Calculated properties

Pd2Au7 (space group #162) | LDA | density of states N(E) averaged over approximately EF ± 0.4 eV: 0.382 states/eV per atom
SnSi7 (space group #38), under uniaxial strain of +0.75% in the [001] direction | LDA (remark: doubtful: the gap is so narrow that the bands may be crossed or inverted) | calculated direct band gap: 0.279 eV
Ta5Mo2 (space group #166) | r2SCAN | cell volume per atom: 17.2 Å³ per atom
NaSbSe3 (space group C2/m), on the lattice of NaPSe3 | HISS+SOC | calculated VBM–CBM gap: 1.74 eV
powellite (calcium molybdate) | HSE06 | calculated VBM–CBM gap: 4.86 eV [experiment: band gap = 3.79 eV (tetragonal scheelite, powder, UV-vis diffuse reflectance)]
TiAgAl6 (space group P4/mmm) | r2SCAN | density of states N(E) averaged over approximately EF ± 0.2 eV: 0.547 states/eV per atom
cubic perovskite strontium hafnate, P = 10 GPa | vdW-DF-cx | cell volume per atom: 13.2 Å³ per atom
Cd3HgSeTe3 (space group #160) | PBEsol | elastic stiffness c44: 12.13 GPa | νH: 0.353 | aggregate compressional wave velocity VP: 3.126 km/s | transverse acoustic velocity vT in polycrystalline form: 1.489 km/s | Debye temperature (elastic): 155.8 K
V2MoAu (space group #123) | PBEsol | ρ × λ (directional average): 7.802 10⁻¹⁶ Ω m² | basal-plane resistivity scaling figure of merit (ρ0λ): 7.922 10⁻¹⁶ Ω m² | νH: 0.350 | aggregate compressional wave velocity VP: 5.242 km/s | transverse acoustic velocity vT in polycrystalline form: 2.520 km/s | Debye temperature (elastic): 345.6 K
Sc4N3 (space group #139) | SevenNet-0 (machine-learned potential) | cell volume per atom: 13.3 Å³ per atom
HfZr4Cu (space group P4/mmm) | WC | density of states N(E) averaged over approximately EF ± 0.4 eV: 1.167 states/eV per atom
TaBiO5 (space group #85) | MACE-MPA-0 (machine-learned potential) (remark: doubtful: the cell is unstable against strain in DFT) | elastic stiffness c11: -29.42 GPa | elastic stiffness c12: 82.03 GPa | elastic stiffness c13: 38.32 GPa | elastic stiffness c33: 164.1 GPa | elastic stiffness c44: -79.74 GPa
Rb3LaBr6 (space group #12) | PBEsol | average ε∞: 2.772 | polarization-averaged long-wavelength refractive index: 1.665
K2InBiIBr5 (space group P1) | r2SCAN | hole effective mass (harmonic mean over directions): 0.336 m_0 | maximum zone-centre vibrational frequency of the computational cell: 145.3 cm⁻¹ | E_mix (ref. K2InBiBr6 and K2InBiI6, both R3): 0.561 meV per atom
Mg2Ga3AlO8 (space group #160) | PBEsol | Debye temperature (elastic): 643.4 K
MgGa2Se3Te (space group #1), under uniaxial strain of +0.75% in the [010] direction | PBEsol (remark: without LO-TO splitting) | highest phonon wavenumber at q = 0 (without LO–TO splitting): 275 cm⁻¹
MgZnSi (space group P-62m) | r2SCAN-L | density of states N(E) averaged over approximately EF ± 0.2 eV: 0.281 states/eV per atom
CuGaSn2O6 (space group #146) | SevenNet-l3i5 (machine-learned potential) | Voigt–Reuss–Hill shear modulus: 46.98 GPa | modulus of elasticity (Hill average): 126.0 GPa | elastic stiffness c11: 250.3 GPa | elastic stiffness c12: 126.2 GPa | elastic stiffness c13: 76.75 GPa | elastic stiffness c33: 172.1 GPa
InAl3N2P2 (space group #156) | PET-OMat-S (machine-learned potential) | formation energy from the elements: -0.43 eV per atom
AgInSnTe3Se (space group #1) | HSE06 (remark: without LO-TO splitting) | highest phonon wavenumber at q = 0 (without LO–TO splitting): 217 cm⁻¹
Sr2TaNbO7 (space group #8), under biaxial strain of -3% in the (001) plane | PBEsol | total energy per atom referenced to zero strain: 9.966 meV per atom | average in-plane normal stress (+ tensile, − compressive): -3.092 GPa
MoRu5Si4 (space group #123) | BEEF-vdW | formation energy from the elements: -0.52 eV per atom
α-SrSiO3 (space group C2/c) | r2SCAN50 | calculated direct band gap: 9.705 eV
BiSc3In2N6 (space group #156) | SOGGA | formation energy from the elements: -0.84 eV per atom